Calculated properties

According to DFT-PBEsol, AuIn (P-1) has a lattice constant a of 3.745 Å, a lattice constant b of 4.905 Å, a lattice constant c of 5.360 Å, a density of 12.26 g/cm³ and a mean distance to the nearest neighbour of 2.774 Å.

At the DFT (r2SCAN) level, orthorhombic lanthanum lutetium oxide (uniaxial strain ∥ [100]: -2%) shows a lattice constant a of 5.889 Å, a lattice constant b of 8.423 Å, a lattice constant c of 5.857 Å, a density of 8.273 g/cm³, a mean distance to the nearest neighbour of 2.234 Å and a shortest distance from O to its first shell of neighbours of 2.188 Å.

According to DFT (r2SCAN), Li2 Pb2 Se3 (C2/m, monoclinic) has a lattice constant a of 13.58 Å, a lattice constant b of 4.350 Å, a lattice constant c of 6.939 Å, a density of 6.089 g/cm³, a mean distance to the nearest neighbour of 2.618 Å and a β of the conventional cell of 117.7 °.

According to DFT (r2SCAN), Hf1 Zr2 (P-62m, hexagonal) has a lattice constant a of 5.594 Å, a lattice constant c of 5.119 Å, a density of 8.641 g/cm³ and a mean distance to the nearest neighbour of 3.164 Å.

At the DFT (r2SCAN) level, Cs3 Li3 P2 (R-3m, rhombohedral) shows a lattice constant a of 6.431 Å, a lattice constant c of 21.57 Å, a density of 3.104 g/cm³ and a mean distance to the nearest neighbour of 2.883 Å.

At the DFT (r2SCAN) level, Ag4 Ca1 Pd1 (F-43m, cubic) shows a lattice constant a of 7.724 Å, a density of 8.330 g/cm³, a mean distance to the nearest neighbour of 2.882 Å, a shortest distance from Ca to its first shell of neighbours of 3.203 Å and a longest distance from Ca to its first shell of neighbours of 3.345 Å.

According to r2SCAN+D3(BJ), B4 C1 Cl6 O1 (R3m, rhombohedral) has a lattice constant a of 10.90 Å, a lattice constant c of 7.463 Å, a density of 1.843 g/cm³ and a mean distance to the nearest neighbour of 1.615 Å. As measured, it has a = 11.15, c = 7.586 Å (292 K, diffraction).

At the DFT (r2SCAN) level, Pb5 Sr1 Te6 (C2/m, monoclinic) shows a lattice constant a of 8.049 Å, a lattice constant b of 13.94 Å, a lattice constant c of 8.046 Å, a density of 7.372 g/cm³, a mean distance to the nearest neighbour of 3.262 Å and a β of the conventional cell of 109.5 °.

At the DFT (r2SCAN) level, S1 Se1 Sr6 Te4 (C2/m, monoclinic) shows a lattice constant a of 24.02 Å, a lattice constant b of 4.606 Å, a lattice constant c of 7.977 Å, a density of 4.576 g/cm³, a mean distance to the nearest neighbour of 3.224 Å and a β of the conventional cell of 109.4 °.

At the DFT (r2SCAN) level, B3N2P (I-4m2) (at 6 GPa) shows a lattice constant a of 2.765 Å, a lattice constant c of 11.79 Å, a density of 3.369 g/cm³, a mean distance to the nearest neighbour of 1.664 Å, a shortest distance from P to its first shell of neighbours of 1.852 Å and a longest distance from P to its first shell of neighbours of 1.852 Å.

At the DFT (r2SCAN) level, Bi2O2Te (I4/mmm) (-1.6% biaxial strain in the (001) plane) shows a lattice constant a of 3.925 Å, a lattice constant c of 12.97 Å, a density of 9.599 g/cm³, a mean distance to the nearest neighbour of 2.545 Å, a shortest distance from O to its first shell of neighbours of 2.328 Å and a longest distance from O to its first shell of neighbours of 2.328 Å. Experimentally, unstrained Bi2O2Te (tetragonal layered, I4/mmm) has a = 3.98, c = 12.7 Å.

At the hybrid DFT (HSE06) level, strontium zincate (R-3m, rhombohedral) (-1.2% biaxial strain parallel to (0001)) shows a lattice constant a of 3.782 Å, a lattice constant c of 18.12 Å, a density of 4.107 g/cm³, a mean distance to the nearest neighbour of 1.946 Å, a shortest distance from Zn to its first shell of neighbours of 1.753 Å and a longest distance from Zn to its first shell of neighbours of 1.753 Å.

At the DFT (r2SCAN) level, K1 Na1 P2 Zn2 (P-3m1, trigonal) shows a lattice constant a of 4.031 Å, a lattice constant c of 9.313 Å, a density of 3.229 g/cm³ and a mean distance to the nearest neighbour of 2.644 Å.

According to DFT (r2SCAN), Cu2 Mg1 S4 Si1 (I-42m, tetragonal) (+1.5% biaxial strain parallel to (001)) has a lattice constant a of 5.472 Å, a lattice constant c of 10.03 Å, a density of 3.403 g/cm³, a mean distance to the nearest neighbour of 2.229 Å, a shortest distance from Cu to its first shell of neighbours of 2.307 Å and a longest distance from Cu to its first shell of neighbours of 2.307 Å. When unstrained Cu2 Mg1 S4 Si1 (orthorhombic, Pmn21) is measured, the density is 3.392 g/cm³ (from X-ray cell).

According to DFT (r2SCAN), PbSiGe6 (I-4) (+2% biaxial strain in the (001) plane) has a lattice constant a of 5.913 Å, a lattice constant c of 11.41 Å, a density of 5.586 g/cm³, a mean distance to the nearest neighbour of 2.496 Å, a shortest distance from Pb to its first shell of neighbours of 2.695 Å and a longest distance from Pb to its first shell of neighbours of 2.695 Å.

According to r2SCAN+D3(BJ), As8 Ge1 Se8 Sn7 (P2, monoclinic) (P = 3 GPa) has a lattice constant a of 5.315 Å, a lattice constant b of 11.11 Å, a lattice constant c of 10.61 Å, a density of 5.657 g/cm³, a mean distance to the nearest neighbour of 2.476 Å and a shortest distance from As to its first shell of neighbours of 2.438 Å.